First-principles data

HISS run on Nb2W3Mo4 (P-3m1, trigonal), biaxially strained by -0.5% in the (0001) plane finished: average DOS within approximately ±0.2 eV of the Fermi level = 0.265 states/eV per atom, strain energy = 1.150 meV/atom, average of the two in-plane principal stresses (tension taken as positive) = -2.158 GPa
r2SCAN+rVV10 run on CdHg5Te6 (P3m1, trigonal), +1.6% [0001] uniaxial strain finished: calculated band gap = 0.00 eV
BLYP run on Mg2GeO4 (Fd-3m), +1.5% uniaxial strain along [001] (remark: without LO-TO splitting) finished: highest-frequency Γ mode without LO–TO splitting = 695 1/cm; vs lab value: unstrained Mg2GeO4 (Fd-3m): highest zone-centre phonon = 777 cm⁻¹ (powder, Raman)
r²SCAN run on In3GaN2As2 (Cm), -1% biaxial strain in the (010) plane finished: longest N bond length in the first coordination shell = 2.260 Å, strain along the (010) plane normal = 0.701 %